crystal  symmetry  case  theory  remark  result  lab value
Pb₄Sn₂Se₅Te  P3m1, No. 156  at p = 8 GPa  HSE06  doubtful: the k-mesh, or the interpolation on it, may be too coarse  cell volume per atom 26.0 Å^3/atom  -
Ti₃VAl₂N₂  P-6m2, No. 187  -  HSE06  doubtful: it includes the strain energy of another functional's geometry  energy per atom referenced to the P3m1 atomic arrangement 1.397 meV atom⁻¹  -
C₂H₆O₂S  Cmcm, No. 63  -  LAK  doubtful: it includes the strain energy of another functional's geometry  enthalpy of formation -0.56 eV/atom  formation enthalpy -449.8 kJ/mol (quoted from NIST WebBook)
cadmium sulfide  R3m, No. 160  +1.5% uniaxial strain parallel to [1-100]  r2SCAN  -  directionally averaged hole effective mass (harmonic mean) 0.428 m_e; strain energy per atom 0.786 meV atom⁻¹; uniaxial tensile stress (negative in compression) 0.742 GPa  unstrained CdS (phase not stated): hole mass 0.8 m_e (weighted average)
La₃Co₇Pd₂  R-3m, No. 166  -  HSE06  -  electronic density of states near the Fermi level (within about 0.4 eV) 0.475 states/eV per atom; spin polarisation of the electronic states near the Fermi level -19.76 %; maximum atom-resolved spin moment 2.004 μB  -
Co₃Ge  Fm-3m, No. 225  -  r2SCAN  -  unit cell dimension a 5.650 angstrom; calculated density 9.184 g/cm3; mean nearest-neighbor separation 2.447 angstrom  -
K₅H₄Br  R-3m, No. 166  -  PET-MAD-S 1.6 (machine-learned potential)  -  lowest optical-branch frequency at the BZ center (negative for an imaginary mode) 45.61 cm-1  -
K₂AcBiSe₄  P2/m, No. 10  -  PBEsol  -  cell volume per atom 31.7 Å^3/atom  -
MgHg2S3  P-3m1  on the lattice of MgHg2Se3  PBEsol  doubtful: the average over energy may be far from the value at the Fermi level itself, and can even change the other way  electronic density of states near the Fermi level (within about 0.2 eV) 0.415 states/eV per atom  -
NaSnH  P2₁/m, No. 11  -  PBEsol  -  incompressibility 21 GPa  -
MgNiAgIn  P-42m  -  MACE-MPA-0 (machine-learned potential)  -  cell volume per atom 17.0 Å^3/atom  -
Hg₃Zn₃S₂Se₄  Cm, No. 8  -  Stillinger-Weber (force field)  without LO-TO splitting  highest optical phonon frequency at Γ 402 cm-1  -
RuNi2Al3  P-3m1  -0.75% biaxial strain in the (11-20) plane  MS-PBEl  -  computed bandgap energy 0.00 eV  -
C13H10N4S5  C2  -  rVV10  -  cell volume per atom 12.3 Å^3/atom  -
MgZnSn₂O₆  R3, No. 146  -  MACE-MPA-0 (machine-learned potential)  -  isotropic shear modulus μ (Hill approximation) 78.28 GPa; VRH Young's modulus 203.1 GPa; c11 286.5 GPa; c12 125.4 GPa; c13 107.7 GPa; c33 251.6 GPa  -
HgMg7S6Se2  P3m1  -  HSE06  -  computed bandgap energy 2.39 eV  -
TiZn2Al5  C2/m  +1% biaxial strain in the (010) plane  r2SCAN  -  computed bandgap energy 0.00 eV  -
Y4GaInN6  C2/m  -  HSE06  -  cell volume per atom 13.4 Å^3/atom  -
Cr₅Co₃  Cmmm, No. 65  -  MACE-MPA-0 (machine-learned potential)  -  enthalpy of formation 0.12 eV/atom  -
TiBi  P2₁3, No. 198  lattice parameters set to ZrBi values  r2SCAN  -  electronic density of states near the Fermi level (within about 0.2 eV) 0.727 states/eV per atom; isotropic shear modulus μ (Hill approximation) 17.25 GPa; VRH Young's modulus 46.31 GPa; c11 87.28 GPa; c12 29.66 GPa; c44 12.08 GPa  -
AgNCO  R3m, No. 160  -  PBEsol  -  computed min. direct gap 1.698 eV  -
TiCu₂Al  P6₃/mmc, No. 194  -  EAM (force field)  -  lowest optical-branch frequency at the BZ center (negative for an imaginary mode) 71.56 cm-1  -
C₂₆H₁₀N₄S₄  P-1, No. 2  -  SevenNet-0+D3(BJ) (machine-learned potential)  -  enthalpy of formation 0.11 eV/atom  -
nitrogen  P-1, No. 2  -  B3PW91  -  computed min. direct gap 9.507 eV  N2 (Pa-3): optical gap 8.5 eV (film, 6 K, VUV absorption)
C₂₆H₁₆Te₂  P2/c, No. 13  -  r2SCAN+D3(BJ)  -  average electron effective mass 6.74 m_e  -
GaAlSe₂  P-6m2, No. 187  under biaxial strain of -3% in the (0001) plane  DD-r2SCANH  -  strong-absorption edge at α = 10 × 10⁴ cm⁻¹ 3.941 eV; 589 nm reflectivity 20.30 %; index of refraction at 589 nm 2.640; extinction coefficient κ (λ = 589 nm) 0.000; index of refraction at 193 nm 2.670; extinction coefficient κ (λ = 193 nm) 2.123  -
SrTa₄O₁₁  P6₃22, No. 182  at p = 12 GPa  r2SCAN  -  computed min. direct gap 4.386 eV  -
VCrGaC  P-3m1  -  MACE-MPA-0 (machine-learned potential)  -  cell volume per atom 11.7 Å^3/atom  -
Ba2HfSe4  I4/mmm  -  LDA  -  computed bandgap energy 0.39 eV  -
Y₂Zr₂S₇  C2/m, No. 12  -  MACE-MPA-0 (machine-learned potential)  -  enthalpy of formation -1.64 eV/atom  -
magnesium orthostannate  Cmc2₁, No. 36  -  r2SCAN  -  cell volume per atom 10.6 Å^3/atom  -
hexagonal close-packed ruthenium  -  -1.5% uniaxial strain parallel to [11-20]  EAM (force field)  -  strain energy per atom 4.445 meV atom⁻¹; uniaxial tensile stress (negative in compression) -6.832 GPa  -